Compound	Symmetry	System	measured	Functional	Remark	Theoretical minimum direct energy gap [eV]
cubic perovskite barium zirconate	-	+2.4% uniaxial strain along [111]	unstrained BaZrO3 (cubic perovskite, Pm-3m): smallest direct gap 5.3 eV (Gamma-Gamma)	DFT (r2SCAN)	-	3.890
pyrite-type SiO2	Pa-3	at 8 GPa	SiO2 (P42/mnm) at ambient pressure: optical gap 8.75 eV (single crystal, 290 K, optical absorption threshold)	HSE06@PBE	-	6.420
Ge2InS5Sb	P3m1, trigonal	-	-	hybrid DFT (HSE06)	doubtful: the gap is so narrow that the bands may be crossed or inverted	0.139
ordered Hf0.75Zr0.25Se2	-	ultrathin sheet	-	PBE0@PBE	-	2.073
trigonal Se	P3221	at 1.5 GPa	Se (P3221) at ambient pressure: smallest direct gap 1.95 eV (at an unstated temperature)	PBE+D3(BJ)	-	0.305
BiSb3SeTe5	R3m, rhombohedral	+0.75% uniaxial strain along [001]	-	DFT (LDA)	-	0.171
Pb2SeTe	P4mm	-0.5% uniaxial strain along [001]	unstrained PbSe0.5Te0.5 (alloy, Fm-3m): band gap 0.3 eV (300 K, optical gap)	HSE06@PBE	-	0.630
O6Si2SrZn	C2/c, monoclinic	on the lattice of CaZnSi2O6	-	HSE06@PBE	-	6.516
S4SnTi	-	ultrathin sheet	-	HSE03	-	1.353
ScNbO4	Cmmm	+2.4% shear strain between [100] and [001]	unstrained ScNbO4 (monoclinic wolframite-type, P2/c): band gap 4.8 eV (powder, UV-vis diffuse reflectance)	HSEsol	-	3.591
PbCdSn2S4	C2/m	-2.25% biaxial strain in the (100) plane	-	HSE06@PBE	-	0.906
ordered PbSe0.25Te0.75	R3m, rhombohedral	-	-	DFT (PBE)	-	1.022
Mo2S3Se	-	sheet	-	PBE0@PBE	-	2.907
anti-CdCl2-type Cs2O	R-3m	-3.6% biaxial strain in the (0001) plane	unstrained Cs2O (R-3m): smallest direct gap 2.2 eV (powder, 4.2 K, optical absorption)	WC	-	1.605
BiClO2Pb	Cmcm, orthorhombic	-3% biaxial strain in the (100) plane	BiClO2Pb (Cmcm): optical gap 2.45 eV (at an unstated temperature, by diffuse reflectance, on a powder)	HSE06@PBE	-	2.819
HfS8Ti2Zr	Cmm2, orthorhombic	+1% biaxial strain in the (001) plane	-	DFT (PBE)	-	0.240
ordered AlSe0.25S0.75	P3m1, trigonal	-	-	PBE0@PBE	-	3.811
YAlN2	R3m	-	-	GW (G0W0 from PBEsol)	-	3.322
CdSe	-	sheet	-	hybrid DFT (HSE06)	-	2.358
Cl6PbSi	P312, trigonal	-	-	PBEsol+D3	-	3.449
alpha-gallium oxide	-	-	smallest direct gap 5.3 eV (α (corundum))	HSE06@PBE	-	4.610
BaOSSr	P4/mmm, tetragonal	-	-	HSE06@PBE	-	3.343
Ge2Si	C2/m, monoclinic	-	-	HSE06@PBE	-	0.885
ordered CdS0.6Se0.4	R3m, rhombohedral	+1% biaxial strain in the (0001) plane	-	BLYP	-	0.847
AlAs3Ga3P	Pm, monoclinic	-	-	HSE06@PBE	-	1.835
HfSn2N4	P21/m	at 5 GPa	-	PBE0@PBE	-	2.896
Sn3ZnO4	Pmm2	-	-	HSE06@PBE	-	2.333
ordered ZnS0.5Se0.5	P3m1, trigonal	-	-	GW (G0W0 from PBE)	-	2.477
B3AlP4	Cm	-	-	HSE06@PBE	-	1.597
C3GeSi3Sn	Cm, monoclinic	+3% uniaxial strain along [100]	-	B3LYP	-	1.349
Sc3In2Al3N8	Cm	+0.75% biaxial strain in the (010) plane	-	DFT (PBE)	-	1.887
S2Sb2SnTe2	R3m, rhombohedral	-	-	hybrid DFT (HSE06)	doubtful: the step to a band edge, which was taken from another method's bands, may not hold here	0.302